## Ba2BiSbO6 [R-3], -0.8% biaxial strain in the (10-10) plane
PBEsol results
energy relative to the unstrained cell: 0.756 meV/atom
mean in-plane stress, positive in tension: -1.291 GPa

## B2NP [P-6m2]
LDA results
lowest optical phonon at the zone centre (negative if imaginary): -235.1 cm⁻¹

## monoclinic CoPtCu2 intermetallic [P2/m]
PBE results
mean distance from the Cu site to its 12 nearest neighbours: 2.630 Å

## trigonal Ga2SbB3N6 [P3m1]
PET-MAD-S 1.6 (machine-learned potential) results
volume: 9 Å³ per atom

## beta-manganese dioxide
PBE results
density of states within about 0.2 eV of the Fermi level: 0.189 states/eV per atom
largest spin moment on one atom: 2.509 μB
observed: ordered moment = 2.34 μB (for Mn)

## rhombohedral Hg2AsF [R3m]
PBE results
volume: 27 Å³ per atom

## Cd3ZnTe4 [P-43m]
Stillinger-Weber (force field) results
bulk modulus: 45 GPa

## trigonal TiNbN2 (titanium niobium nitride) [P3m1]
PBE results
volume: 13 Å³ per atom

## cubic ordered NaBr0.25Cl0.75 [Pm-3m], +3% equibiaxial strain in (001)
PBEsol results
density: 2.401 g/cm³
mean distance to the nearest neighbour: 2.808 Å
shortest distance from Br to its first shell of neighbours: 2.808 Å
longest distance from Br to its first shell of neighbours: 2.927 Å
strain normal to the (001) plane: -1.165 %

## LiCu2 [P-3m1]
PBEsol results
elastic Debye temperature: 355.0 K

## orthorhombic KLaHf2O6 (potassium lanthanum hafnium oxide) [Pmm2]
r2SCAN results
remark: doubtful: it includes the strain energy of another functional's geometry
formation energy: -3.6 eV per atom

## trigonal Nb4BPS2 [P-3m1]
SevenNet-l3i5 (machine-learned potential) results
remark: without LO-TO splitting
highest zone-center phonon: 570 cm⁻¹

## orthorhombic Na2ZnBr4 (sodium zinc bromide) [Pnma], -1.5% equibiaxial strain in (001)
PET-OMat-S (machine-learned potential) results
volume: 31 Å³ per atom
observed: unstrained Na2ZnBr4 (Pnma): volume = 29.81 Å³/atom (diffraction)

## rhombohedral ordered ScIn0.5Ga0.5Se3 [R3], +2% equibiaxial strain in (0001)
PBEsol results
energy relative to the unstrained cell: 6.049 meV/atom
mean in-plane stress, positive in tension: 2.093 GPa

## monoclinic GaGeSiO6 [P2], +1.5% equibiaxial strain in (010)
MACE-MPA-0 (machine-learned potential) results
energy relative to the unstrained cell: 1.178 meV/atom
mean in-plane stress, positive in tension: 0.745 GPa

## GaAlN2 [P3m1], +4.5% shear strain between [0001] and [1-100]
GW (G0W0@PBEsol) results
calculated smallest direct gap: 3.813 eV